Simulation summary

## PbVO2(SeO3)F (Pbca)
HSE06 results
theoretical lowest direct bandgap: 4.29 eV

## silver tungstate (Pnn2, No. 34)
r²SCAN+D4 results
theoretical lowest direct bandgap: 1.73 eV
experimental value: optical gap = 3.22 eV (at an unstated temperature, on a commercial sample)

## green phase BaTm2CuO5
B3LYP results
remark: 4f levels left out
theoretical lowest direct bandgap: 3.67 eV

## Pb3Bi(PO4)3 (Cc, No. 9), on the r2SCAN structure
HSE06 with spin-orbit coupling results
theoretical lowest direct bandgap: 4.24 eV

## CsSmCdSe3 (Cmcm, No. 63), on the r2SCAN+rVV10 structure
HISS results
remark: 4f levels left out
theoretical lowest direct bandgap: 3.44 eV
experimental value: band gap = 2.47 eV (single crystal, (010) face)

## tetragonal Ru2Ge3, on the r2SCAN structure
PBE0 results
theoretical lowest direct bandgap: 1.41 eV
experimental value: band gap = 0.34 eV (high-temperature, thermal gap)

## Pb4V2O4(Se2O5)(SeO3)4 (Fdd2, No. 43)
HSE06, corrected for spin-orbit coupling results
theoretical lowest direct bandgap: 3.74 eV

## α-gallium nitride, on the r2SCAN structure
B3LYP results
theoretical lowest direct bandgap: 3.61 eV
experimental value: band gap = 3.5 eV (wurtzite, 300 K)

## Tl3TaS4 (I-43m, No. 217), on the r2SCAN+rVV10 structure
CAM-B3LYP results
theoretical lowest direct bandgap: 5.86 eV
experimental value: optical gap = 2.6 eV (optical transmittance edge)

## defect chalcopyrite mercury thiogallate, on the r2SCAN structure
LC-ωPBE results
theoretical lowest direct bandgap: 7.51 eV
experimental value: smallest direct gap = 2.84 eV

## RbCu2VS4 (Ama2), on the r2SCAN structure
HSE06 results
theoretical lowest direct bandgap: 2.22 eV
experimental value: band gap = 1.45 eV (optical measurement)

## Er3Al5O12 (Ia-3d)
HSE06 results
remark: 4f levels left out
theoretical lowest direct bandgap: 6.46 eV

## monoclinic double perovskite strontium yttrium niobate
B3LYP results
theoretical lowest direct bandgap: 5.23 eV
experimental value: band gap = 3.9 eV (powder, diffuse reflectance)

## orthorhombic zinc monoarsenide, on the r2SCAN structure
HISS results
theoretical lowest direct bandgap: 1.68 eV

## potassium iodide (Fm-3m, No. 225)
r²SCANh results
theoretical lowest direct bandgap: 5.13 eV
experimental value: band gap = 6.2 eV (rocksalt)

## Ba2GdInSe5 (Cmc21, No. 36), on the r2SCAN+rVV10 structure
HSE06 results
theoretical lowest direct bandgap: 2.01 eV
experimental value: band gap = 2.24 eV (diffuse reflectance)

## columbite calcium metaniobate, on the r2SCAN structure
DD-RSH-CAM with spin-orbit coupling results
theoretical lowest direct bandgap: 6.64 eV

## B1 lead telluride, on the r2SCAN+rVV10 structure
B3LYP results
theoretical lowest direct bandgap: 1.60 eV
experimental value: smallest direct gap = 0.32 eV (rocksalt, 300 K, direct)

## chalcopyrite CdSnAs2 (I-42d)
HSEsol results
theoretical lowest direct bandgap: 0.25 eV
experimental value: band gap = 0.26 eV

## calcium zinc oxysulfide (P63mc, No. 186)
HSE06 results
theoretical lowest direct bandgap: 3.96 eV
experimental value: band gap = 3.7 eV (experimental value quoted from Sambrook et al. 2007)

## CeRu4P12 (Im-3)
HSE06+D3 results
theoretical lowest direct bandgap: 0.44 eV
experimental value: band gap = 0.08 eV (filled skutterudite, NMR)

## olivine-type Mg2GeSe4
PBE results
theoretical lowest direct bandgap: 1.54 eV
experimental value: band gap = 2.02 eV (orthorhombic, single crystal)

## Ga4SnSe7 (Pc)
HSE06, corrected for spin-orbit coupling results
theoretical lowest direct bandgap: 2.51 eV
experimental value: band gap = 2.55 eV

## vacancy-ordered double perovskite cesium tellurium bromide, on the r2SCAN+rVV10 structure
PBE0 results
theoretical lowest direct bandgap: 3.45 eV